Computed values

At the PBEsol level, GaBAs2 (space group R3m) (-1.5% uniaxial strain along [0001]) shows an average lateral strain of 0.329 %.
At the PBEsol level, rhombohedral InScN2 (space group R-3m, rhombohedral) shows an elastic stiffness coefficient c13 of 102.1 GPa, an elastic stiffness coefficient c33 of 359.8 GPa, an elastic stiffness coefficient c44 of 85.16 GPa, a Hill-averaged Poisson ratio of 0.264, a longitudinal wave velocity of the polycrystalline aggregate of 7.215 km/s and a polycrystalline shear wave velocity of 4.085 km/s.
In experiments on ZnO (phase not stated), the band gap is 3.37 eV (bulk literature value). At the GW (G0W0@PBE) level, rock-salt ZnO (space group Fm-3m, cubic) shows a theoretical band gap of 2.4 eV.
When PtS (P42/mmc) is measured, the optical gap is 0.8 eV (300 K, direct). According to HSE03, tetragonal PtS (space group P4_2/mmc, tetragonal) has a theoretical band gap of 1.4 eV.
At the HSE06 level, trigonal TiAlCN (space group P3m1, trigonal) shows a theoretical minimum vertical band gap of 1.632 eV.
Experimentally, unstrained NaAlSi (P4/nmm) has a volume of 21.03 Å³/atom (diffraction). At the SevenNet-0 (machine-learned potential) level, NaAlSi (space group P4/nmm) (+2% biaxial strain in the (001) plane) shows an average volume per atom of 22 Å³/atom.
According to PBEsol, Ta2AsP (space group P-6m2) (remark: doubtful) has an electron-phonon resistivity at 300 K of 21 μΩ cm.
At the PBEsol level, NbTa2C3 (space group P-3m1) (on the lattice of HfTa2C3) shows an electron-phonon resistivity at 300 K of 21 μΩ cm.
At the LDA level, tetragonal TiPbO3 (space group P4mm, tetragonal) (pressure: 12 GPa) shows a directionally averaged hole effective mass (harmonic mean) of 0.398 m0.
When SiC (cubic, F-43m) at ambient pressure is measured, the smallest direct gap is 6.0 eV (300 K). According to GW (G0W0@PBE), 2H-SiC (space group P6_3mc, hexagonal) (pressure: 10 GPa) has a theoretical minimum vertical band gap of 5.099 eV.
At the PBEsol level, BaAlGe (space group I41md) shows an electronic density of states near the Fermi level (within about 0.2 eV) of 0.658 states/eV per atom, a direction-averaged ωp of 3.143 eV, an intraband plasma energy for polarisation parallel to the basal plane of 3.292 eV, a ħω_p,c of 2.823 eV, a direction-averaged resistivity scaling figure of merit (ρ0λ) of 20.69 10⁻¹⁶ Ω m² and a resistivity–mean free path product in the basal plane of 19.45 10⁻¹⁶ Ω m².
In experiments on GaN (F-43m), the band gap is 3.3 eV (zincblende, 0 K, direct). At the PBE level, zinc-blende GaN shows a theoretical band gap of 1.8 eV.
At the PBE level, trigonal CuAl2 (space group P-3m1, trigonal) shows an electronic density of states near the Fermi level (within about 0.2 eV) of 0.270 states/eV per atom and an average vF of 9.386 10⁵ m/s.
According to PBE0@PBE, trigonal ZnMgSSe (space group P3m1, trigonal) (-0.5% (0001) biaxial strain) has a theoretical minimum vertical band gap of 3.479 eV.
According to PBEsol, tetragonal HfTi2C2N (space group I4mm, tetragonal) has a compression modulus of 264 GPa.
At the PBEsol level, antifluorite Li2Se (uniaxial strain ∥ [111]: +2%) shows a lowest ω_opt(Γ) (< 0 if imaginary) of 264.5 cm⁻¹, a lattice thermal conductivity (κxx + κyy + κzz)/3 at 300 K of 9.314 W/(m·K), an in-plane (⊥ c) lattice thermal conductivity at 300 K of 9.340 W/(m·K), a κph ∥ c at 300 K of 9.260 W/(m·K) and a mean phonon thermal conductivity κph at 300 K, excluding phonon-isotope scattering of 10.03 W/(m·K).